Simulation summary

## In2GaTe2Se [Immm], -1.5% uniaxial strain along [010]
r²SCAN results
calculated band gap: 0.0 eV

## MnZn$_3$ [Pm$\bar{3}$m]
MACE-MPA-0 (machine-learned potential) results
remark: not the ground state
bulk modulus: 90 GPa

## cubic CsSnI$_3$ [Pm$\bar{3}$m], -0.8% equibiaxial strain in (111)
PET-MAD-S 1.6 (machine-learned potential) results
energy relative to the unstrained cell: 0.401 meV/atom
mean in-plane stress, positive in tension: -0.168 GPa

## BPO$_4$ [P3$_1$21], P = 15 GPa
PBE0 results
calculated smallest direct gap: 10.86 eV

## SnSb$_2$S$_2$Te$_2$, 2D sheet
PBE results
remark: doubtful
ionization energy: 4.5 eV

## ferroelectric LiTaO3 [R3c], -0.8% uniaxial strain along [0001]
PBEsol results
lattice constant a: 5.152 Å
lattice constant c: 13.66 Å
density: 7.484 g/cm³
mean distance to the nearest neighbour: 1.940 Å
shortest distance from Li to its first shell of neighbours: 2.038 Å
longest distance from Li to its first shell of neighbours: 2.280 Å
lab value: unstrained LiTaO3 (3m, R3c): density 7.45 g/cm³ (single crystal); unstrained LiTaO3 (R3c): a = 5.152, c = 13.778 Å (stoichiometric composition)

## L10 CuAu
PET-MAD-S 1.6 (machine-learned potential) results
volume: 15 Å³/atom
lab value: volume 14.39 Å³/atom (diffraction)

## SnSi$_3$O$_8$ [P3m1]
PBE results
calculated band gap: 3.4 eV

## Mg$_4$PbSi [R3m], with the lattice vectors of In$_4$PbSi
PBEsol results
density of states within about 0.2 eV of the Fermi level: 0.460 states/eV per atom

## PbAl2TiO6 [P-3m1]
PBE+D3(BJ) results
density of states within about 0.2 eV of the Fermi level: 0.424 states/eV per atom

## WMo [Cmmm], +1.6% biaxial strain in the (100) plane
EAM (force field) results
remark: without LO-TO splitting
highest zone-center phonon frequency: 254 cm-1

## Nb$_4$S$_3$Se$_5$ [Cm]
PBE+D3(BJ) results
remark: doubtful
density of states within about 0.4 eV of the Fermi level: 0.666 states/eV per atom

## SbAlP$_2$ [P$\bar{4}$m2]
RPBE results
remark: without LO-TO splitting
highest zone-center phonon frequency: 373 cm-1

## CdZnS$_2$ [R3m]
MACE-MPA-0 (machine-learned potential) results
volume: 23 Å³/atom

## Ru3HgC [Pm-3m], on the lattice of Fe3HgC
PET-OMat-S (machine-learned potential) results
lowest optical phonon at the zone centre (negative if imaginary): 96.36 cm⁻¹

## CuCo$_2$Ge$_2$ [Pmma], +0.8% equibiaxial strain in (100)
PBE results
lattice constant a: 4.984 Å
lattice constant b: 3.906 Å
lattice constant c: 6.731 Å
density: 8.278 g/cm³
mean distance to the nearest neighbour: 2.425 Å
shortest distance from Ge to its first shell of neighbours: 2.394 Å

## Hf$_3$ZrO$_8$ [Amm2], under uniaxial strain of +3% in the [001] direction
PBEsol results
longest distance from Zr to its first shell of neighbours: 2.063 Å
mean transverse strain: -0.304 %

## Ga$_3$AlAsSb$_3$ [R3m]
PBEsol results
elastic constant C44: 29.07 GPa
Poisson's ratio (Hill average): 0.255
Vickers hardness (empirical estimate): 4.984 GPa
longitudinal speed of sound in a polycrystal: 4.401 km/s
transverse speed of sound in a polycrystal: 2.525 km/s
elastic Debye temperature: 277.9 K

## Hf3N2O3 [Cmcm], at 8 GPa
PBE results
lattice constant a: 4.003 Å
lattice constant b: 10.39 Å
lattice constant c: 10.40 Å
density: 9.389 g/cm³
mean distance to the nearest neighbour: 2.065 Å
shortest distance from Hf to its first shell of neighbours: 2.042 Å

## Ga$_3$P$_2$N, 2D sheet
PBE results
electron affinity: 4.0 eV

## Nb$_2$CAl MAX phase
AM05 results
density of states within about 0.2 eV of the Fermi level: 0.395 states/eV per atom

## Ca$_2$MgZnN$_2$I$_2$ [Cmm2], with the lattice vectors of Ca$_2$MgCdN$_2$I$_2$
PBEsol results
calculated smallest direct gap: 0.428 eV

## TiNb [Cmmm], +3% equibiaxial strain in (010)
PET-MAD-S 1.6 (machine-learned potential) results
remark: doubtful: it relaxed to a cell whose proportions differ from the given one's by over 8%
energy relative to the unstrained cell: 7.956 meV/atom
mean in-plane stress, positive in tension: 2.526 GPa

## pyrochlore Sc$_2$Si$_2$O$_7$, P = 6 GPa
PBEsol results
lowest optical phonon at the zone centre (negative if imaginary): 56.13 cm⁻¹
mean electronic relative permittivity: 4.438
long-wavelength refractive index (mean over directions): 2.107
birefringence (extraordinary less ordinary index): 0.000
lab value: Sc2Si2O7 (C2/m) at ambient pressure: refractive index 1.803 (at 589 nm, greatest principal value)

## Ca2AuN [Fm-3m], at 7.5 GPa
MACE-MPA-0 (machine-learned potential) results
volume: 18 Å³/atom
lab value: Ca2AuN (Cmcm) at ambient pressure: volume 19.89 Å³/atom (diffraction)

## TiTaGe$_4$ [F222]
PET-OMAD-S (machine-learned potential) results
volume: 16 Å³/atom

## AlCu [R$\bar{3}$m], under uniaxial strain of +1% in the [0001] direction
EAM (force field) results
energy relative to the unstrained cell: 0.819 meV/atom
uniaxial stress, positive in tension: 2.014 GPa

## BaSrCa$_2$Ti$_4$O$_{12}$ [I4/mmm], +3% biaxial strain in (001), no Poisson relaxation
rigid-ion Morse (force field) results
energy relative to the unstrained cell: 23.43 meV/atom
mean in-plane stress, positive in tension: 9.653 GPa

## GeSi$_2$C$_2$Sn [P3m1], uniaxially strained by +1.6% along [11$\bar{2}$0], zero transverse strain
SevenNet-0 (machine-learned potential) results
energy relative to the unstrained cell: 2.237 meV/atom
uniaxial stress, positive in tension: 2.842 GPa

## VO$_2$ [Fm$\bar{3}$m], P = 6 GPa
LDA results
calculated band gap: 0.0 eV
lab value: VO2 (monoclinic, P21/c) at ambient pressure: band gap 0.7 eV (low-temperature semiconducting phase)

## Sr2TaSnO6 [P4/mmm]
PBEsol results
remark: doubtful
density of states within about 0.2 eV of the Fermi level: 0.100 states/eV per atom

## Ge$_3$Si$_3$N$_8$ [P$\bar{6}$], +1% equibiaxial strain in (0001)
HSE06@PBE results
calculated smallest direct gap: 4.535 eV